Crystal & Space group & Case & Functional & Remark & Result & lab value \\
\hline
TaNb$_2$AsO$_{10}$ & Pm & uniaxial strain ∥ [010]: -1% & GGA-PBEsol & doubtful: the gap is so narrow that the bands may be inverted & m$_e$* 0.83 mₑ & - \\
GeSiN$_2$O & Cm & -1.5% (100) biaxial strain & LDA & - & reciprocal of the direction-averaged inverse hole effective mass 1.817 mₑ & - \\
aluminum nitride & - & -0.8% (10-10) biaxial strain & LDA & - & wavenumber of the lowest-lying optical phonon at the Brillouin zone centre (negative if imaginary) 241.1 cm⁻¹; average high-frequency dielectric constant 4.401 & unstrained AlN (P63mc): electronic permittivity 4.6 \\
tetragonal γ-lithium aluminate & - & - & GGA-PBEsol & - & formation energy -2.8 eV per atom & formation enthalpy -1190 kJ/mol (298 K, Kubaschewski's thermochemical tables) \\
ordered Zr$_{0.5}$Ti$_{0.5}$Si$_{0.75}$Ge$_{0.25}$ & Pm & - & PW91 & - & electronic density of states near the Fermi level (within about 0.2 eV) 0.287 states/eV per atom & - \\
Ba3Al2Si2 & Immm & - & PET-OMAD-S (machine-learned potential) & - & average volume per atom 30 Å³ per atom & volume 29.86 Å³/atom (diffraction) \\
In4AlSb5 & Imm2 & +2.25% shear strain between [100] and [001] & GGA-PBEsol & - & strain energy per atom 1.432 meV per atom; shearing stress 0.623 GPa & - \\
SnPBr & P3m1 & under 1 GPa & r2SCAN+rVV10 & - & unit-cell parameter a 3.857 angstrom; length of lattice vector c 6.039 angstrom; density 4.901 g/cm³; average nearest-neighbour interatomic distance 2.674 angstrom; d$_{min}$(P–first shell) 2.513 angstrom; maximum first-shell P–neighbour separation r$_{max}$ 2.513 angstrom & - \\
rock-salt GaN & Fm-3m & - & HSEsol & - & theoretical minimum vertical band gap 3.659 eV & GaN (wurtzite, P63mc): band gap 3.4 eV (at Γ) \\
NbMoN$_2$ & P-6m2 & +1% (0001) biaxial strain & SevenNet-0 (machine-learned potential) & - & strain energy per atom 2.798 meV per atom; mean biaxial stress (tension positive) 3.950 GPa & - \\
NiZn$_2$Te$_3$ & Imm2 & - & MACE-MPA-0 (machine-learned potential) & - & average volume per atom 28 Å³ per atom & - \\
ordered Sc$_{0.5}$Al$_{0.5}$N & P4/mmm & +1.6% biaxial (110) strain at constant perpendicular cell length & GW (G0W0 from PBEsol) & - & theoretical minimum vertical band gap 1.903 eV & - \\
WReSSe$_3$ & P3m1 & under 2 GPa & PBE+D3(BJ) & - & net magnetization 0.0 μB/atom & - \\
ZnGePSb & Pmm2 & in the ZnSiPSb lattice & revPBE & doubtful & electronic density of states near the Fermi level (within about 0.2 eV) 0.167 states/eV per atom & - \\
lanthanum diantimonide & Cmcm & +0.5% (001) biaxial strain & GGA-PBEsol & - & maximum first-shell La–neighbour separation r$_{max}$ 3.674 angstrom; strain component in the direction normal to (001) -0.474 % & - \\
ordered PbHgSe$_{0.5}$Te$_{1.5}$ & Cm & uniaxial strain ∥ [010]: +2.4% & GGA-PBE & - & unit-cell parameter a 16.01 angstrom; lattice parameter b 4.695 angstrom; length of lattice vector c 7.864 angstrom; density 7.279 g/cm³; average nearest-neighbour interatomic distance 2.846 angstrom; d$_{min}$(Hg–first shell) 2.713 angstrom & - \\
Au$_4$NCl & I-4m2 & under 16 GPa & LAK & - & electronic density of states near the Fermi level (within about 0.2 eV) 0.134 states/eV per atom & - \\
WTi$_2$SiO$_8$ & Pm & - & PET-OMat-S (machine-learned potential) & without LO-TO splitting & highest optical phonon frequency at Γ 823 cm⁻¹ & - \\
ordered PtGe$_{0.25}$Si$_{0.75}$ & Pm & - & revTPSS & doubtful: it includes the strain energy of another functional's geometry & formation energy -0.6 eV per atom & - \\
PtPd$_2$CoSi$_4$ & Pm & - & GGA-PBE & doubtful: it includes the strain energy of another functional's geometry & formation energy -0.6 eV per atom & - \\
magnesium germanium arsenide & Pna2$_1$ & - & GGA-PBE & - & average volume per atom 26 Å³ per atom & - \\
ordered Sn$_{0.125}$Ge$_{0.25}$Si$_{0.625}$ & P3m1 & - & GFN1-xTB (tight binding) & - & average volume per atom 24 Å³ per atom & - \\
SnZr$_2$O$_6$ & C2 & - & GGA-PBEsol & - & K$_0$ 4 GPa & - \\
Ba2SnRuO6 & P4/mmm & - & WC & - & theoretical E$_g$ 0.0 eV & - \\
ordered Mg$_{0.25}$Zn$_{0.75}$O & Cm & uniaxial strain ∥ [001]: -1% & rigid-ion Morse (force field) & - & strain energy per atom 0.353 meV per atom; uniaxial stress (+ tensile, − compressive) -0.961 GPa & - \\
W2Mo2SeTe7 & Pm & - & PBE+D3(BJ) & - & average volume per atom 24 Å³ per atom & - \\
WSSe & P-6m2 & P-6m2-type order, 7% pairs of dissimilar atoms & PET-OMAD-S+D3(BJ) (machine-learned potential) & - & ΔE relative to the P-6m2 ordered structure (0% unlike pairs) -3.531 meV per atom & - \\
ZrCo$_6$Ge$_6$ & P6/mmm & - & r2SCAN+rVV10 & - & average volume per atom 13 Å³ per atom & volume 13.32 Å³/atom (diffraction) \\
HfZrN2 & P-6m2 & +2.4% biaxial strain in the (0001) plane & LDA & - & average volume per atom 12 Å³ per atom & - \\
high-temperature tetragonal niobium oxyphosphate & - & initial structure: P4/n & LDA & doubtful: it includes the strain energy of another functional's geometry & relative total energy (Pnma phase taken as zero) -2.13 meV per atom & - \\
YSc3In3N7 & R3m & - & PET-OMAD-S (machine-learned potential) & without LO-TO splitting & highest optical phonon frequency at Γ 613 cm⁻¹ & - \\
MoIrSi & F-43m & - & GGA-PBE & - & density 10.46 g/cm³; average nearest-neighbour interatomic distance 2.536 angstrom; unit-cell parameter a 5.856 angstrom; mean bond length between the Ir site and its 8 nearest neighbours 2.536 angstrom & - \\